Computed values

BaPbSn [P3m1]; PBEsol, quasi-harmonic to first order; orientationally averaged linear TEC α at room temperature (GGA-PBEsol): 15.2 10⁻⁶/K; mean linear CTE (300–1000 K, PBEsol): 15.4 10⁻⁶/K; average Grüneisen parameter at room temperature (PBEsol): 1.33
tetragonal zirconium dihydride; PBEsol, quasi-harmonic to first order; orientationally averaged linear TEC α at room temperature (GGA-PBEsol): 6.2 10⁻⁶/K; mean linear CTE (300–1000 K, PBEsol): 10.6 10⁻⁶/K; average Grüneisen parameter at room temperature (PBEsol): 1.29 [measured: linear thermal expansion coefficient 9.3 10⁻⁶/K (polycrystal, 297 to 573 K, X-ray diffraction)]